DFT results

HSE06 run on Y5Sc3Sb8 (space group R-3m), neutral Y vacancy (site 2 of 3), 32-atom cell finished: calculated electronic gap between occupied and empty levels = 0.000 eV
HSEsol run on PdNb8 (space group I4/mmm), neutral H at an interstitial site, 27-atom supercell finished: average DOS within approximately ±0.4 eV of the Fermi level = 0.663 states/eV per atom
r2SCAN+rVV10 run on NiTa2Ge (space group P21/m), (010) facet, 7.2 Å thick film finished: vacuum work function = 4.44 eV
r²SCAN run on Ga10NiCoSc2 (space group P4/mmm), neutral antisite Sc on the Ga sublattice (next to 2 Co, 7 Ga and 2 Sc), 28-atom supercell finished: avg. 1NN radial relaxation around the defect (+ outward, − inward) = 0.036 Å, maximum host-atom displacement = 0.150 Å
HSE06 run on Pd5NiGeSi2 (space group Amm2) finished: calculated band gap = 0.00 eV
HSE06 run on Cs2SrSn2Se4 (space group C2/m) finished: cell volume per atom = 35.9 Å³/atom
HSE06 run on orthorhombic SrSnO3 (space group Pnma), S substituting for O (5-fold site), 1 in 24 finished: ΔE_sub = 3.76 eV
r2SCAN+SOC run on CuLa3 (space group P4/mmm), (110) facet, 5.1 Å thick film finished: average DOS within approximately ±0.2 eV of the Fermi level = 1.245 states/eV per atom
r²SCAN run on Hg2BeTe3 (space group Cmc21), (100) facet, 13.1 Å thick film finished: valence band maximum below the vacuum level = 5.22 eV
r²SCAN run on Zn2RuTi3 (space group P4/mmm), (110) facet, 10.9 Å thick film finished: mean distance to the closest neighbouring atom = 2.629 Å, vertical distance between the film's topmost and bottommost nuclei = 8.880 Å, minimum atomic pair distance r_min = 2.510 Å
PBEsol run on Mg8YAg4 (space group C2/m), Zn substituting for Mg (12-fold site), 1 in 16 finished: average DOS within approximately ±0.4 eV of the Fermi level = 0.479 states/eV per atom
r²SCAN run on Co2ScBSi (space group I4mm), (100) facet, 7.2 Å thick film finished: calculated band gap = 0.00 eV
HSE06 run on VHf2C3 (space group I4/mmm), substitutional B impurity at the C site (next to 2 Hf and 4 V), substituted fraction x = 1/15 finished: ΔE_sub = -0.18 eV
rVV10 run on Bi2Te3 (space group R3m), sheet, 2 layers finished: calculated lowest direct band-gap energy E_dir = 0.571 eV [experiment: bulk Bi2Te3 (R-3m): smallest direct gap = 0.18 eV]
MGGAC run on 21R-SiC (space group R3m), Bi substituting for Si (site 2 of 7), 14.3% Bi finished: total spin magnetic moment of the cell = 1.003 μB, max. atomic spin moment m_s = 0.394 μB
r2SCAN+rVV10 run on AlAgCo2 (space group P3m1), (11-20) facet, 8.1 Å thick film finished: vacuum work function = 4.39 eV
r2SCAN+SOC run on AuZr2B2 (space group Cmmm), (110) facet, 12.2 Å thick film (remark: doubtful: it includes the strain energy of another functional's geometry) finished: E_surf = 2.55 J/m2
HSE06 run on α-plumbous oxide (space group P4/nmm), substitutional Ru impurity at the Pb site, substituted fraction x = 1/16 (remark: doubtful: differences from other cells or methods may come from unequal k-meshes, smearings or other settings) finished: max. atomic spin moment m_s = 1.385 μB
PBEsol run on Nb2Hf2CN3 (space group P2/m), (110) facet, 8.0 Å thick film finished: E_surf = 2.33 J/m2
PBEsol run on CoUO4 (space group Imma) finished: cell parameter a = 6.476 Å, lattice parameter b = 6.831 Å, cell parameter along the c axis = 6.276 Å [experiment: a = 6.497, b = 6.952, c = 6.497 Å (diffraction, on the paper's own axes)]
mBJ run on potassium metaniobate (space group P4mm), substitutional Cr impurity at the Nb site, 16.7% Cr doping finished: total spin magnetic moment of the cell = 1 μB, max. atomic spin moment m_s = 0.788 μB
HSE06 run on CaLa2Pt2PdSn3 (space group Amm2), (110) surface, 7.9 Å film finished: vacuum work function = 2.94 eV
optB88-vdW+U+SOC run on ordered Zr0.75Ti0.25O2 (space group P-43m) finished: calculated largest energy gap near the Fermi level = 3.742 eV, calculated electronic gap between occupied and empty levels = 3.742 eV
PBEsol run on CoRuScP2 (space group I-4m2), (100) facet, 7.6 Å thick film finished: average DOS within approximately ±0.2 eV of the Fermi level = 0.625 states/eV per atom